DFT results

When Be1 Ca1 H1 Sb1 [No. 156] is calculated with r2SCAN meta-GGA, the calculated bandgap is 1.59 eV. When Pt4Cu2Se3S3 [P3m1] (on the lattice of Pt4Ag2Se3S3) is calculated with HSE03 (remark: doubtful), the calculated bandgap is 0.48 eV. When cubic Sr2WCdO6 is calculated with LDA+U, the calculated bandgap is 2.93 eV. When Al2 As3 In4 P3 [No. 156] is calculated with r2SCAN0, the calculated bandgap is 2.30 eV. When Br1 H1 Mn1 O1 [No. 26] (with the lattice vectors of HMnOCl) is calculated with evGW@r2SCAN, the calculated bandgap is 5.20 eV. We ran LDA+U on Ca1 Hf1 N2 O8 [No. 147] and found that its calculated bandgap is 3.57 eV. We ran HSE06 hybrid DFT on Cd2Zn5Te7 [R3m] (+1% biaxial strain in the (0001) plane) and found that its calculated bandgap is 1.77 eV. We ran HSE06+D3 on γ-N (external pressure of 2 GPa) and found that its calculated bandgap is 8.38 eV. Experimentally, N2 (Pa-3) has an optical gap of 8.5 eV (film, 6 K, VUV absorption). When C7H5N3S6 [P-1] is calculated with rVV10, the calculated bandgap is 0.42 eV. We ran rev-vdW-DF2 on Hg1 N3 [No. 14] (external pressure of 2 GPa) (remark: doubtful: two programs disagree under rev-vdW-DF2) and found that its calculated bandgap is 1.86 eV. We ran HSE06 hybrid DFT on Mg2CuAlSe4 [I-4] (at 6 GPa) and found that its calculated bandgap is 3.14 eV. When Co2 Ge3 La2 Pb1 Si2 [No. 45] is calculated with DFT (PBEsol), the calculated bandgap is 0.00 eV.